DFT results

According to r²SCAN, a (010)-oriented film of CaInBr3 (about 14 Å thick, with Tl for the outermost In) has an ionization potential of 5.55 eV. According to r²SCAN+D3(BJ)-ATM, a 2D sheet of monoclinic RhTeBr in C2/m (3 layers) has an ionization potential of 5.39 eV. At the HSE06 level, orthorhombic InMnF3(100) in Ama2 (8.1 Å film) (remark: not the ground state) shows an ionization potential of 5.83 eV. At the HISS+SOC level, the (100) surface of LaCoN3 in P-1 (4.0 Å film) shows an ionization potential of 4.31 eV. According to r²SCAN+D4, orthorhombic FrCuO(100) in Cmcm (9.1 Å film) has an ionization potential of 2.28 eV. At the PBEsol level, tetragonal Ba2Ca2SbBiS(100) in I4mm (5.2 Å film) shows an ionization potential of 3.11 eV. At the HSE06 level, a (100)-oriented film of SrS3 (about 13 Å thick) shows an ionization potential of 5.95 eV. According to HSEsol, the (100) surface of In4GaP5 in I-4m2 (4.1 Å film) has an ionization potential of 5.84 eV. According to PBEsol, rhombohedral YInSe3(11-20) in R3c (3.5 Å film) has an ionization potential of 4.63 eV. According to PBEsol+D3(BJ), tetragonal KBH4(001) in P42/nmc (13.0 Å film) has an ionization potential of 6.59 eV. According to r²SCAN+D3(BJ), a sheet of W5S7Se3 in Cm (1 layer) (remark: doubtful) has an ionization potential of 5.62 eV. At the r²SCAN level, orthorhombic PbBrI(010) in Pnma (11.2 Å film) shows an ionization potential of 6.79 eV. As measured, SrSnO3 (Pnma) has an ionisation energy of 7.923 eV (film, 11 nm, in situ UPS). According to PBEsol, orthorhombic SrSnO3(110) in Cmcm (6.1 Å film) has an ionization potential of 5.66 eV. According to HSE06, a bromine-on-chlorine substitution (Br_Cl) in a sheet of SbSeCl (1 in 12) (remark: doubtful) has an ionization potential of 6.31 eV. According to r²SCAN, orthorhombic Mg2MnSe3(100) in Imm2 (6.3 Å film) (remark: not the ground state) has an ionization potential of 5.57 eV. According to r²SCAN+D4, trigonal In2Al2NP3(11-20) in P3m1 (9.6 Å film) has an ionization potential of 5.45 eV. According to vdW-DF2, a 2D sheet of orthorhombic LiSnBr3 in Cmc21 (2 layers) has an ionization potential of 7.08 eV. At the TM level, rhombohedral CuCoS2(11-20) in R-3m (14.9 Å film) shows an ionization potential of 5.44 eV. At the HSE06 level, the (010) surface of Sr2ZnNAs in P21/m (4.0 Å film) shows an ionization potential of 3.33 eV. According to PBEsol, trigonal YScCu2O4(11-20) in P-3m1 (6.7 Å film) has an ionization potential of 4.14 eV. At the HSE06 level, the (11-20) surface of In5N4P in R3m (7.2 Å film) shows an ionization potential of 5.41 eV. According to r²SCAN, the (110) surface of AgAt in F-43m (14.1 Å film) (remark: doubtful: the cells may differ in a second way, such as a distortion that only some of them made, so their differences needn't come from the stated change) has an ionization potential of 5.77 eV. According to HSE06, cubic Eu2RuH6(110) in Fm-3m (7.8 Å film) has an ionization potential of 3.28 eV. According to MS1, a 2D sheet of hexagonal MnS2 in P63mc (2 layers) has an ionization potential of 5.67 eV.